First-principles data

rhombohedral Mo₃Sb₂ (R3̄m, No. 166)
functional: DFT-r2SCAN
volume per atom: 20 Å3/atom

orthorhombic InB₇N₈ (Cmm2, No. 35), 2 GPa
functional: GFN1-xTB (tight binding)
volume per atom: 10 Å3/atom

rhombohedral Ni₂CoRu₂Si₁₀ (R3m, No. 160), 4 GPa
functional: DFT-r2SCAN
volume per atom: 13 Å3/atom

monoclinic TiZr₆GeO₁₆ (C2, No. 5), (001) biaxial strain, ε = -2.4%
functional: SevenNet-l3i5+D3(BJ) (machine-learned potential)
volume per atom: 11 Å3/atom

BaSrHf2O6 (P4/mmm)
functional: DFT-PBEsol
volume per atom: 14 Å3/atom

Sn5Ge3O8 (Imm2), +2.25% biaxial strain in the (001) plane
functional: r2SCAN+rVV10
volume per atom: 16 Å3/atom

beta-cristobalite silica (Fd3̄m, No. 227)
functional: DFT-PBEsol
volume per atom: 17 Å3/atom
measured: volume = 15.04 Å³/atom (diffraction)

trigonal Ga₂In₂N₃As (P3m1, No. 156), 4 GPa
functional: GFN1-xTB (tight binding)
volume per atom: 16 Å3/atom

rhombohedral ordered Ta₀.₆₂₅Nb₀.₃₇₅C (R3m, No. 160), ε_[0001] = +1.5%, uniaxial
functional: DFT-PBE
volume per atom: 11 Å3/atom

rhombohedral Co₃RuSi₄ (R3, No. 146)
functional: DFT-PBEsol
volume per atom: 11 Å3/atom

In2NSb (R3m)
functional: PET-OMAD-S (machine-learned potential)
volume per atom: 24 Å3/atom

orthorhombic NbHf₂TiO₈ (Cmm2, No. 35)
functional: SevenNet-l3i5 (machine-learned potential)
volume per atom: 12 Å3/atom

rhombohedral ordered Ta₀.₅Nb₀.₅C (R3̄m, No. 166)
functional: PET-MAD-S 1.6 (machine-learned potential)
volume per atom: 11 Å3/atom

TiNiSi4 (F222), at 20 GPa
functional: DFT-PBEsol
volume per atom: 12 Å3/atom

orthorhombic distrontium cuprate (Immm, No. 71), ε_[010] = +1.5%, uniaxial
functional: DFT-PBEsol
volume per atom: 14 Å3/atom
measured: unstrained Sr2CuO3 (Immm): volume = 14.54 Å³/atom (diffraction)

spherocobaltite (cobalt carbonate), ε_[0001] = +1.5%, uniaxial
functional: DFT-r2SCAN
volume per atom: 9 Å3/atom
measured: unstrained CoCO3 (R-3c): volume = 9.37 Å³/atom (diffraction)

bcc tungsten
functional: DFT (LDA)
volume per atom: 15 Å3/atom
measured: volume = 15.85 Å³/atom (298 K, diffraction)

simple cubic antimony
functional: r2SCAN+rVV10
volume per atom: 29 Å3/atom
measured: volume = 31.55 Å³/atom (diffraction)

Cu2GePAs (P4mm)
functional: PET-OMat-S (machine-learned potential)
volume per atom: 18 Å3/atom

Li (Im-3m), started as bcc
functional: PBE+D3(BJ)
volume per atom: 19 Å3/atom
measured: volume = 21.61 Å³/atom (293 K, diffraction)

tetragonal manganese(II) sulfide (I4̄m2, No. 119)
functional: PET-OMat-S (machine-learned potential)
remark: doubtful
volume per atom: 23 Å3/atom
measured: MnS (F-43m): volume = 21.95 Å³/atom (diffraction)

monoclinic Ti₄CN₃ (C2/m, No. 12)
functional: PET-OMat-S (machine-learned potential)
volume per atom: 10 Å3/atom

trigonal MgGe₂SnO₅ (P3m1, No. 156)
functional: DFT (LDA)
remark: doubtful: it relaxed to a cell whose proportions differ from the given one's by over 8%
volume per atom: 14 Å3/atom

rhombohedral ordered CdSe₀.₅Te₀.₅ (R3m, No. 160), (0001) biaxial strain, ε = +3%
functional: DFT-PBEsol
volume per atom: 32 Å3/atom

SrHfO3 (Amm2)
functional: PET-OMAD-S (machine-learned potential)
volume per atom: 14 Å3/atom

layered hexagonal aluminum nitride, (101̄0) biaxial strain, ε = -0.75%
functional: DFT-r2SCAN
volume per atom: 10 Å3/atom
measured: unstrained AlN (P63mc): volume = 10.43 Å³/atom (diffraction)

hexagonal Al₃C₂Si (P6₃/mmc, No. 194)
functional: SevenNet-l3i5 (machine-learned potential)
remark: doubtful: it relaxed to a cell whose proportions differ from the given one's by over 8%
volume per atom: 12 Å3/atom

orthorhombic CrWO₆ (Cmm2, No. 35)
functional: DFT-PBE
volume per atom: 14 Å3/atom

rhombohedral TiMg₂SiO₆ (R3, No. 146)
functional: DFT-PBE
volume per atom: 10 Å3/atom

trigonal WSiC₂ (P3m1, No. 156)
functional: DFT-r2SCAN
volume per atom: 11 Å3/atom

monoclinic Al₂GaScO₆ (Cm, No. 8)
functional: DFT-PBEsol
volume per atom: 11 Å3/atom

orthorhombic ordered In₀.₅Ga₀.₅Se (I222, No. 23)
functional: DFT-PBEsol
volume per atom: 24 Å3/atom